Simulation summary

When TiNbV<sub>2</sub>O<sub>9</sub>I (P4/n, tetragonal) is calculated with r2SCAN+rVV10, the energy of formation is -2.60 eV per atom.

When ZrSnO<sub>4</sub> (111) (P2/c, monoclinic) is calculated with PBEsol, the ionization potential is 6.99 eV.

We ran RPBE on the (001) surface of Ti2GeSe (Pmma) and found that its adsorption energy of H by RPBE is -0.41 eV.

We ran HSE06 on Ba<sub>2</sub>AgAsSe (P6<sub>3</sub>/mmc, hexagonal) and found that its theoretical least direct gap is 1.25 eV and its theoretical band gap with spin-orbit coupling is 1.05 eV.

When ordered Hg<sub>0.6</sub>Zn<sub>0.4</sub>BeTe<sub>2</sub> (C222, orthorhombic) (start: HSE06) is calculated with G0W0@HSE06 with spin-orbit coupling, the theoretical band gap is 2.19 eV.

We ran PBEsol on trititanium aluminide (P6<sub>3</sub>/mmc, hexagonal) and found that its bulk modulus is 122 GPa. In experiments on Ti3Al (P63/mmc), the bulk modulus is 113 GPa.

We ran r2SCAN on AlGeS (0001) (R-3m, rhombohedral) and found that its surface energy is 0.03 J/m².

When Cd2(SO4)S (I-42d) is calculated with HSE06, the net moment is 0.00 μB per atom.

We ran HSE06 on Ba<sub>2</sub>HgTeO<sub>6</sub> (C2/m, monoclinic) and found that its theoretical band gap is 2.12 eV.

When Ca<sub>7</sub>Co<sub>8</sub>N<sub>8</sub> (P-4m2, tetragonal) is calculated with r2SCAN, the largest atomic moment is 1.55 μB, the magnetisation is 0.00 T, the size of the spin polarisation at Fermi level is 0.00 % and the lead of parallel spins over the best other order is -262 meV per magnetic atom.

We ran r2SCAN on BaSc4Ru3Ge (P4/nmm) and found that its energy of formation is -0.66 eV per atom.

We ran r2SCAN on ThCr2Si2-type LuIr<sub>2</sub>Si<sub>2</sub> (116) and found that its surface energy is 1.92 J/m².